First-principles data

Crystal  Symmetry  System  Functional  Remark  Result  measured
NaKNiF4  I4mm, no. 107  -  DFT (PBEsol)  doubtful  mean electron mass 1.49 m_e  -
ordered Hf0.5Zr0.5O2  P-4m2, no. 115  -2% uniaxial strain along [100]  DFT (PBE)  doubtful  hole mass (harmonic mean over directions) 1.244 m_e  -
HfNb7N8  P2/m, no. 10  -  DFT (PBEsol)  -  energy of formation -1.30 eV/atom  -
ZrTiO4  Cmmm  +2% biaxial strain in the (001) plane  DFT (PBE)  doubtful  mean electron mass 0.91 m_e  -
MgZn2O3  P63mc  -  DFT (PBEsol)  -  energy relative to the P3m1 order with 33% unlike pairs 0.311 meV/atom  -
HfPd2Te4Se2  P3m1, no. 156  -0.8% biaxial strain in the (0001) plane  DFT-LDA  -  density of states within about 0.2 eV of the Fermi level 0.485 states/eV per atom  -
lanthanum diantimonide (LaSb2)  Cmcm, no. 63  -1% biaxial strain in the (001) plane  CHGNet 0.3.0 (machine-learned potential)  doubtful: it relaxed to a cell whose proportions differ from the given one's by over 8%  volume 30.1 Å³/atom  -
fcc scandium  -  -  DFT (PBEsol)  -  elastic constant C44 35.03 GPa; Poisson's ratio (Hill average) 0.302; longitudinal speed of sound in a polycrystal 5.249 km/s; transverse speed of sound in a polycrystal 2.797 km/s; elastic Debye temperature 324.5 K  Sc (P63/mmc): longitudinal speed of sound 5.57 km/s (polycrystal, transducer transit time), transverse speed of sound 3.07 km/s (polycrystal, transducer transit time); Sc (phase not stated): Debye temperature 360 K (calorimetric, from low-temperature heat capacity); Sc (α, P63/mmc): Poisson's ratio 0.28